DFT results

formula & space group & case & method & remark & result & measured \\
\hline
InN & Fm-3m & on the lattice of PrN & GGA-PBE & - & mean Fermi speed 3.511 10⁵ m/s; G_VRH 26.59 GPa; aggregate Young's modulus Y (VRH) 64.92 GPa; elastic stiffness coefficient c11 41.30 GPa; elastic stiffness coefficient c12 37.42 GPa; elastic stiffness coefficient c44 79.57 GPa & - \\
Cd2BaP2 & P-3m1, trigonal & +0.8% biaxial strain in the (0001) plane & GGA-PBE & doubtful & mean high-frequency relative permittivity 13.05; direction-averaged n(0) 3.612 & - \\
LiNaO & I4/mmm, tetragonal & - & GGA-PBE & - & energy relative to the F-43m phase -50.16 meV atom⁻¹ & - \\
TiBi2ZnO6 & P4mm, tetragonal & - & PBE+D3(BJ) & - & E_form -1.84 eV atom⁻¹ & - \\
GaIn2P3 & P3m1, trigonal & -0.75% uniaxial strain along [0001] & GLLB-SC & - & hole effective mass m_h* harmonically averaged over directions 0.205 mₑ & - \\
AgW4Ta3 & Pm, monoclinic & - & GGA-PBEsol & - & near-Fermi-level density of states (DOS, window half-width ≈ 0.2 eV) 0.715 states/eV per atom & - \\
BaCaTi2O6 & P4/mmm & +2% uniaxial strain along [001], other dimensions held & GGA-PBE & doubtful & hole effective mass m_h* harmonically averaged over directions 1.240 mₑ & - \\
Fe2CoNi & P2/m & +2% uniaxial strain along [010] & GGA-PBEsol & - & net spin moment 1.86 μ_B/atom & - \\
AlAsO4 & P3221 & on the lattice of AlPO4 & GGA-PBEsol & - & average electron effective mass 0.49 mₑ & - \\
ordered AlP0.5As0.5 & R3m, rhombohedral & - & PW91 & - & hole effective mass m_h* harmonically averaged over directions 0.277 mₑ & - \\
GaScAu2S4 & P-3m1, trigonal & - & r²SCAN+D3(BJ) & - & average electron effective mass 0.37 mₑ & - \\
Se & P3121, trigonal & - & HSE06 hybrid DFT & - & calculated minimum direct band gap 1.125 eV & smallest direct gap 1.95 eV (at an unstated temperature) \\
alpha-SnO & P4/nmm, tetragonal & +1.6% biaxial strain in the (001) plane, other dimensions held & PBE+D3(BJ) & - & strain energy E_s 4.093 meV atom⁻¹; direction-averaged in-plane stress σ_ip (positive for tension) 2.632 GPa & - \\
Bi2O2Se & R-3m, rhombohedral & - & PBE+D3(BJ) & - & calculated energy gap 1.15 eV & - \\
Ni5Ti & F-43m, cubic & - & r²SCAN+rVV10 & - & near-Fermi-level density of states (DOS, window half-width ≈ 0.2 eV) 0.969 states/eV per atom & - \\
SnGeO4 & P-421m & - & r2SCAN meta-GGA & - & average volume per atom 10.7 Å3/atom & - \\
AlGaInN3 & P3m1, trigonal & -0.75% biaxial strain in the (0001) plane & GGA-PBE & - & unit-cell parameter a 3.267 angstrom; c-axis length 8.188 angstrom; mass density 5.562 g cm⁻³; avg. NN distance r_NN 1.964 angstrom; min. Ga–1NN distance 1.974 angstrom; first-shell Ga bond distance (max.) 1.997 angstrom & - \\
MgSiN2 & P3m1, trigonal & - & GGA-PBEsol & - & lowest ω_opt(Γ) (< 0 if imaginary) 202.2 cm⁻¹ & - \\
BiSn2GaY2 & Amm2, orthorhombic & - & GGA-PBE & - & unit-cell parameter a 6.493 angstrom; unit-cell parameter b 4.409 angstrom; c-axis length 11.21 angstrom; mass density 7.179 g cm⁻³; avg. NN distance r_NN 3.038 angstrom & - \\
ordered CdS0.5Te0.5 & P63mc, hexagonal & P3m1 order with 50% unlike pairs & Stillinger-Weber (force field) & - & energy per atom referenced to the P3m1-ordered phase with 25% unlike pairs 0.185 meV atom⁻¹ & - \\
orthorhombic ZnSb & Pbca & +1% uniaxial strain along [100] & r2SCAN meta-GGA & - & lowest ω_opt(Γ) (< 0 if imaginary) 41.84 cm⁻¹ & - \\
GaAl2N3 & C222 & at 5 GPa & DFT-LDA & - & average electron effective mass 0.37 mₑ & - \\
ordered Mg0.5Zn0.5O & I-42d, tetragonal & - & rigid-ion Morse (force field) & - & ΔE vs. Cmmm order 0.624 meV atom⁻¹ & - \\
EuCo2Al9 & P6/mmm & - & PBE+U & - & unit-cell parameter a 7.884 angstrom; c-axis length 3.899 angstrom & a = 7.865, c = 3.898 Å (293 K, diffraction) \\
ordered Cd0.8Zn0.2O & R-3m, rhombohedral & +1.6% biaxial strain in the (0001) plane, other dimensions held & GGA-PBEsol & doubtful & near-Fermi-level density of states (DOS, window half-width ≈ 0.2 eV) 0.036 states/eV per atom & - \\
SnSiO4 & F222 & - & r2SCAN meta-GGA & - & calculated energy gap 3.05 eV & - \\
Cu3Au-type Zn3Mn & - & on the lattice of VZn3 & GGA-PBE & - & near-Fermi-level density of states (DOS, window half-width ≈ 0.2 eV) 0.581 states/eV per atom; mean Fermi speed 4.973 10⁵ m/s; spin polarization near the Fermi level -31.99 %; largest local magnetic moment (spin contribution) 2.928 μB & unstrained Zn3Mn (α): ordered moment 2.5 μB (for Mn, neutron diffraction) \\
Ag4SrPSb & R3m, rhombohedral & - & GGA-PBEsol & - & unit-cell parameter a 4.549 angstrom; c-axis length 24.39 angstrom; mass density 7.658 g cm⁻³; avg. NN distance r_NN 2.735 angstrom & - \\
B2 PdAl & Pm-3m, cubic & - & SCAN & - & E_form -1.05 eV atom⁻¹ & PdAl (phase not stated): formation enthalpy -39 kcal/mol (298 K) \\
Fe3MnPtNi & P4mm & -1.5% biaxial strain in the (001) plane & PET-OMat-S (machine-learned potential) & - & average volume per atom 11.5 Å3/atom & - \\
normal spinel TiMg2O4 & - & - & GGA-PBEsol & - & ε(0) 9.8 & static permittivity 14 (spinel, 293 K, at 1 MHz) \\
Ge3Si3N8 & Pm & -0.75% biaxial strain in the (001) plane & r2SCAN meta-GGA & doubtful & hole effective mass m_h* harmonically averaged over directions 1.466 mₑ & - \\